| crystal | symmetry | case | theory | remark | highest Γ-point phonon frequency [cm⁻¹] | experimental value |
|---|---|---|---|---|---|---|
| tetragonal K3 O8 Ta1 | I-42m, #121 | under biaxial strain of +0.75% in the (001) plane | r2SCAN+D3(BJ)-ATM | without LO-TO splitting | 905 | unstrained K3 O8 Ta1 (I-42m): highest zone-centre phonon = 833 cm⁻¹ (powder, room-temperature Raman) |
| trigonal C1 Si3 | P3m1, #156 | +1% [0001] uniaxial strain, lateral dimensions fixed | GFN1-xTB (tight binding) | without LO-TO splitting | 612 | - |
| Br2 Pd1 | - | free-standing 2D crystal, at the lattice parameters of NiBr₂ | SevenNet-0 (machine-learned potential) | without LO-TO splitting | 123 | - |
| Fe2PtNi | Pmm2 | - | EAM (force field) | without LO-TO splitting | 274 | - |
| ordered W₀.₅Mo₀.₅Se₂ | - | free-standing 2D crystal, uniaxial strain εyy = +1.5%, y in-plane and ⊥ shortest lattice vector | GFN1-xTB (tight binding) | without LO-TO splitting | 306 | - |
| Ti3VSi4 | Pmmm | - | MACE-MPA-0 (machine-learned potential) | without LO-TO splitting | 379 | - |
| tetragonal Ga1 Nb1 O6 Pb2 | P4/mmm, #123 | - | MACE-MPA-0 (machine-learned potential) | without LO-TO splitting | 672 | - |
| trigonal Cu2 Ga1 In1 O4 | P-3m1, #164 | - | DFT (r2SCAN) | without LO-TO splitting | 740 | - |
| WHfSi2O8 | Pm | - | CHGNet 0.3.0 (machine-learned potential) | without LO-TO splitting | 880 | - |
| rhombohedral Al1 O4 Sc1 Zn1 | R3m, #160 | under biaxial strain of -2% in the (0001) plane | MACE-MPA-0 (machine-learned potential) | without LO-TO splitting | 660 | - |
| tetragonal Ir1 Ru1 | P4/mmm, #123 | under +1.5% shear between [001] and [110] | DFT-PBEsol | without LO-TO splitting | 186 | - |
| WZ InAs | - | under biaxial strain of -2.4% in the (11-20) plane | GFN1-xTB (tight binding) | without LO-TO splitting | 244 | InAs (P63mc): highest zone-centre phonon = 217.2 cm⁻¹ (nanostructure, 78 K, Raman scattering) |
| L10 NiPt | P4/mmm | - | DFT-PBE | without LO-TO splitting | 231 | - |
| CdHgSe2 | P3m1 | - | Stillinger-Weber (force field) | without LO-TO splitting | 249 | - |
| cubic ordered AlAs₀.₇₅P₀.₂₅ | P-43m, #215 | - | SCAN | without LO-TO splitting | 400 | - |
| scheelite-type TlTcO₄ | - | - | DFT (LDA) | without LO-TO splitting | 912 | - |